AgCd3Zr3F20 (P63/m): theory against experiment

### Volume
| source | value | notes |
|---|---|---|
| DFT (r2SCAN) | 15.04 Å³/atom | calculated |
| expt. | 14.71 Å³/atom | diffraction |